First-principles data

| Formula | Space group | Case | Functional | Remark | V/N [Å³ per atom] | measured |
|---|---|---|---|---|---|---|
| Sn$_4$PbTe$_5$ | I4/m | - | PET-OMAD-S (machine-learned potential) | - | 31.5 | - |
| Cr$_2$Cu$_3$Ge | P6$_3$/mmc | - | MS2 | not the ground state | 13.2 | - |
| CdHg3Mg4S2Se6 | Cm | +2% uniaxial strain along [010] | PET-MAD-S 1.6 (machine-learned potential) | - | 27.2 | - |
| PbTiO3 | R-3c | - | HSE | - | 12.1 | PbTiO3 (P4mm): volume 12.68 Å³/atom (298 K, diffraction) |
| YbOCl | R-3m | uniaxially strained by -1% along [11-20] | HSE06+D3 | - | 18.2 | - |
| Kr | R-3m | - | rVV10 | doubtful: two programs disagree under rVV10 | 42.0 | - |
| rock-salt MgS | - | - | GGA-PBEsol | - | 17.4 | volume 17.61 Å³/atom (diffraction) |
| Cu$_2$PbGeS$_2$Se$_2$ | C2 | - | MACE-MPA-0 (machine-learned potential) | - | 22.8 | - |
| C26H20N2O4S4 | C2/c | - | SCAN+rVV10 | doubtful: the cell isn't fully relaxed | 10.4 | volume 11.32 Å³/atom (293 K, diffraction) |
| Ga$_7$P$_3$As$_3$Sb | Imm2 | - | PET-OMAD-S (machine-learned potential) | - | 22.3 | - |
| cubic Mn3Ga | Fm-3m | +3% biaxial strain in the (111) plane | LDA | - | 11.6 | - |
| Hf$_3$V$_2$Se$_9$Te | P3m1 | - | r²SCAN+rVV10 | - | 24.0 | - |